Crystal & Symmetry & Case & Theory & Remark & Result & measured \\
\hline
CsTaTe3 & P63/mmc & - & GGA-PBE & - & mean density of states in a window of roughly ±0.2 eV centred on E$_{F}$ 0.375 states/eV per atom & - \\
SiGe & P63/mmc & - & GGA-PBEsol & doubtful & mean density of states in a window of roughly ±0.2 eV centred on E$_{F}$ 0.339 states/eV per atom & - \\
YIr & Pm$\bar{3}$m & on the lattice of LuIr & SevenNet-0 (machine-learned potential) & - & shear modulus (VRH average) 37.75 GPa; isotropic Young's modulus in the Voigt–Reuss–Hill (VRH) scheme 105.8 GPa; c$_{11}$ 207.0 GPa; c$_{12}$ 164.2 GPa; c$_{44}$ 55.20 GPa; ν$_{VRH}$ 0.401 & - \\
α-cesium lead iodide & Pm$\bar{3}$m & - & optB86b-vdW & - & calculated band-gap energy 1.42 eV & - \\
orthorhombic ZnGeN2 & Pna21 & -1% biaxial strain in the (001) plane & r²SCAN & - & calculated E$_{g}$ (direct) 2.145 eV & unstrained ZnGeN2 (Pna21): band gap 3.42 eV (powder) \\
ordered Sn$_{0.75}$Si$_{0.25}$O$_{2}$ & R$\bar{3}$ & +3% biaxial strain in the (10-10) plane, other dimensions held & GGA-PBE & - & mean nearest-neighbour (NN) spacing 1.948 angstrom; minimum first-shell distance around Si 1.861 angstrom; largest Si–ligand distance in the first coordination shell 1.905 angstrom & - \\
ordered GaP$_{0.8}$As$_{0.2}$ & R3m & +4.5% shear strain between [0001] and [1-100] & PET-OMAD-S (machine-learned potential) & - & ΔE vs. the undeformed cell 4.919 meV per atom; shear stress 1.657 GPa & - \\
Y$_{4}$P$_{2}$Te$_{3}$ & P$\bar{4}$3m & - & HSE & - & calculated E$_{g}$ (direct) 0.711 eV & - \\